DFT results

r2SCAN gives Hf1 O6 Ti1 Zr1 in P3m1, no. 156 a lattice parameter a of 3.541 Å, a c-axis lattice parameter of 8.539 Å, a mass density of 7.407 g/cm3 and a mean nearest-neighbour distance of 2.113 Å.

rVV10 predicts that Br1 P1 Ru1 in P-6m2, no. 187 has a lattice parameter a of 3.556 Å, a c-axis lattice parameter of 12.09 Å, a mass density of 5.318 g/cm3, a mean nearest-neighbour distance of 2.574 Å, a smallest first-neighbour distance of bromine of 2.749 Å and a longest center-to-vertex distance in the Br coordination polyhedron of 2.749 Å.

PBEsol predicts that Al1 Ga2 N4 Y1 in Pm, no. 6 (-0.8% uniaxial strain along [100]) has a lattice parameter a of 5.157 Å, a lattice parameter b of 3.309 Å, a c-axis lattice parameter of 5.871 Å, a mass density of 5.161 g/cm3, a mean nearest-neighbour distance of 1.939 Å and a smallest first-neighbour distance of nitrogen of 1.835 Å.

LDA gives O1 Zr3 in R32, no. 155 (-3% uniaxial strain along [11-20]) a lattice parameter a of 5.565 Å, a c-axis lattice parameter of 30.89 Å, a mass density of 7.132 g/cm3, a mean nearest-neighbour distance of 2.209 Å, a smallest first-neighbour distance of zirconium of 2.195 Å and a longest center-to-vertex distance in the Zr coordination polyhedron of 2.256 Å.

r2SCAN gives Ge2 Hf1 Nb1 O6 in I4mm, no. 107 (at 6 GPa) a lattice parameter a of 5.609 Å, a c-axis lattice parameter of 8.155 Å, a mass density of 6.636 g/cm3, a mean nearest-neighbour distance of 2.001 Å and an average distance from the Nb site to its 6 nearest neighbors of 2.006 Å.

PBE gives Sr2HfTiO6 in I4/m (+0.75% biaxial strain in the (001) plane) a lattice parameter a of 5.712 Å, a c-axis lattice parameter of 8.085 Å, a mass density of 6.266 g/cm3, a mean nearest-neighbour distance of 2.128 Å, a smallest first-neighbour distance of titanium of 1.971 Å and a longest center-to-vertex distance in the Ti coordination polyhedron of 1.995 Å.

PBE predicts that Mg2CdZnO4 in R3m (at 4.5 GPa) has a lattice parameter a of 3.072 Å, a c-axis lattice parameter of 30.62 Å, a mass density of 5.780 g/cm3, a mean nearest-neighbour distance of 2.153 Å, a smallest first-neighbour distance of oxygen of 2.109 Å and a longest center-to-vertex distance in the O coordination polyhedron of 2.341 Å.

PBE+U predicts that Ba1 Co1 La1 O4 in Aea2, no. 41 has a lattice parameter a of 5.500 Å, a lattice parameter b of 5.498 Å and a c-axis lattice parameter of 13.64 Å.

PBEsol gives an atomically thin sheet of Bi2 Ge1 Te4 a lattice parameter a of 4.294 Å, a mean nearest-neighbour distance of 3.006 Å and an out-of-plane distance between the outermost atoms of 10.94 Å.

r2SCAN predicts that Nb2O5 in P2/m has a lattice parameter a of 3.833 Å, a lattice parameter b of 3.852 Å, a c-axis lattice parameter of 6.782 Å, a mass density of 4.568 g/cm3, a mean nearest-neighbour distance of 1.922 Å and a ∠(a, c) of the conventional cell of 105.2 degrees. As measured, Nb2O5 (P2/m) has a = 21.08, b = 3.83, c = 19.33 Å (298 K, powder X-ray diffraction, on the paper's own axes) and a density of 4.55 g/cm³ (H-Nb2O5).

PBE predicts that Mg1 Se4 Sn1 Zn1 in C2/m, no. 12 has a lattice parameter a of 13.24 Å, a lattice parameter b of 7.861 Å, a c-axis lattice parameter of 6.862 Å, a mass density of 4.941 g/cm3, a mean nearest-neighbour distance of 2.550 Å and a ∠(a, c) of the conventional cell of 99.34 degrees.

PBEsol predicts that Hf4 Sn1 Zr3 in Pmm2, no. 25 (-1% uniaxial strain along [010]) has a lattice parameter a of 3.205 Å, a lattice parameter b of 9.966 Å, a c-axis lattice parameter of 5.428 Å, a mass density of 10.60 g/cm3, a mean nearest-neighbour distance of 3.064 Å and a smallest first-neighbour distance of hafnium of 3.035 Å.